Calculated properties

- FeCo3Pt2 in P2/m: HISS (remark: doubtful: it relaxed to a cell whose proportions differ from the given one's by over 8%) near-Fermi-level density of states (DOS, window half-width ≈ 0.2 eV) 0.218 states/eV per atom, spin polarization near EF 1.50 %, maximum spin magnetic moment on a single atom 3.419 μB
- Ti5C2N3 in P-6m2: LAK near-Fermi-level density of states (DOS, window half-width ≈ 0.2 eV) 0.742 states/eV per atom
- HfMo2CN2 in I4mm: PBEsol near-Fermi-level density of states (DOS, window half-width ≈ 0.2 eV) 0.415 states/eV per atom, isotropically averaged Drude plasma energy 5.721 eV, Drude plasma frequency for light polarized in the basal plane 6.928 eV, ωp ∥ c 1.483 eV, mean ρ0 × λ over crystal directions 8.641 10⁻¹⁶ Ω m², in-plane ρλ product 5.931 10⁻¹⁶ Ω m²
- ZrMo2SiC4 in P3m1, (10-10)-plane biaxial strain: -0.5%: r2SCAN-L near-Fermi-level density of states (DOS, window half-width ≈ 0.2 eV) 0.341 states/eV per atom
- Cr3S2 in I4/mmm: HSE12s near-Fermi-level density of states (DOS, window half-width ≈ 0.2 eV) 0.626 states/eV per atom
- ZrCoPtZn in F-43m: PBEsol near-Fermi-level density of states (DOS, window half-width ≈ 0.2 eV) 0.449 states/eV per atom, ⟨vF⟩ 3.970 10⁵ m/s, spin polarization near EF 32.76 %, polycrystalline shear modulus in the Voigt-Reuss-Hill approximation 44.24 GPa, E_VRH 122.5 GPa, C11 203.8 GPa
- ZrNiSi4 in R-3m, on the lattice of TiNiSi4: PBEsol near-Fermi-level density of states (DOS, window half-width ≈ 0.2 eV) 0.244 states/eV per atom
- ordered Sn0.5Ge0.5 in F-43m, (110)-plane biaxial strain: -1.5%: mBEEF near-Fermi-level density of states (DOS, window half-width ≈ 0.2 eV) 0.013 states/eV per atom, strain energy Es 5.915 meV/atom, direction-averaged in-plane stress σip (positive for tension) -2.105 GPa
- Nb4V2C3 in P31m: r2SCAN near-Fermi-level density of states (DOS, window half-width ≈ 0.2 eV) 0.400 states/eV per atom
- Nb3RuCN2 in Immm: r2SCAN+rVV10 near-Fermi-level density of states (DOS, window half-width ≈ 0.2 eV) 0.594 states/eV per atom
- TiCu2Al in P4/mmm: LDA near-Fermi-level density of states (DOS, window half-width ≈ 0.2 eV) 0.815 states/eV per atom, ⟨vF⟩ 3.257 10⁵ m/s
- L12 Fe3Ga in Pm-3m: LDA near-Fermi-level density of states (DOS, window half-width ≈ 0.2 eV) 0.472 states/eV per atom, ⟨vF⟩ 2.923 10⁵ m/s, spin polarization near EF -28.23 %, maximum spin magnetic moment on a single atom 2.355 μB [measured: Fe3Ga (Fm-3m): ordered moment = 2.5 μB (for Fe)]
- SrCd2Bi2 in C2/m, at the lattice parameters of SrZn2Bi2: LDA near-Fermi-level density of states (DOS, window half-width ≈ 0.2 eV) 0.027 states/eV per atom
- CuAu2AgIn in P3m1: PBEsol near-Fermi-level density of states (DOS, window half-width ≈ 0.2 eV) 0.304 states/eV per atom
- Al3Au2Zn in P4/mmm: v2-sregTM near-Fermi-level density of states (DOS, window half-width ≈ 0.2 eV) 0.273 states/eV per atom
- FeAl in Imma, (001)-plane biaxial strain: +2%: LDA near-Fermi-level density of states (DOS, window half-width ≈ 0.2 eV) 0.859 states/eV per atom, ⟨vF⟩ 2.815 10⁵ m/s, spin polarization near EF -45.31 %, maximum spin magnetic moment on a single atom 1.865 μB [measured: unstrained FeAl (Pm-3m): ordered moment = 0 μB (for Fe)]